Simulation summary

Formula	Symmetry	Functional	Result	expt.
CH4AgClN2S	Pbca	HSE	calculated electronic band gap 3.96 eV	-
LaZrNbN3	P21/m	r²SCAN	mean atoms-in-molecules (AIM) charge on La 1.66 e; mean atoms-in-molecules (AIM) charge on Zr 2.07 e; mean atoms-in-molecules (AIM) charge on Nb 1.60 e; mean atoms-in-molecules (AIM) charge on N -1.78 e	-
C8H18N3S3V	P21	r2SCAN+rVV10	C46 0.5 GPa	-
Pb$_6$B$_{10}$O$_{21}$	#2	HSE	calculated electronic band gap 4.36 eV	-
Al$_5$CuNiLa	#44	r²SCAN	electronic density of states at the Fermi level N(E$_F$) 0.30 per eV per atom	-
CuPd$_8$Y$_3$	#160	r²SCAN	atomic volume 18.0 A^3/atom	-
RaLiH$_3$	#221	r2SCAN shifted to the HSE06 gap	static index of refraction (electronic only) 2.04; electronic part of the relative permittivity (ε$_{el}$) 4.16; n at 589 nm 2.12; Abbe no. 19; threshold energy for direct absorption of 1 per micrometer 4.21 eV; calculated absorption onset relative to the band gap 0.83 eV	-
UTe2Br	C2/m	r2SCAN+rVV10	electric field gradient V$_{zz}$ at Br -10.8 ×10²¹ V/m²; asymmetry parameter of the electric field gradient at Br 0.06; absolute value of the nuclear quadrupole coupling constant of bromine 81.0 MHz; highest NQR transition frequency for Br 40.5 MHz	-
AgLaFr$_2$Br$_6$	#225	r2SCAN+rVV10	d$_{NN}$(Ag–Br) 2.81 angstrom; d$_{NN}$(La–Br) 2.90 angstrom; d$_{NN}$(Fr–Br) 4.04 angstrom	-
Ir$_2$ScSi$_2$	#129	r²SCAN	reflectance dip wavelength 470 nm; reflectance at the dip 44 %	-
MoBi$_2$O$_6$	#61	HSE	calculated electronic band gap 0.99 eV	MoBi2O6 (orthorhombic Aurivillius, Pca21): band gap = 2.54 eV (powder, UV-vis diffuse reflectance)
PbS	P21/m	r2SCAN+rVV10	C11 64.8 GPa; C12 6.9 GPa; C13 5.8 GPa; C22 59.1 GPa; C23 24.6 GPa; C33 44.6 GPa	-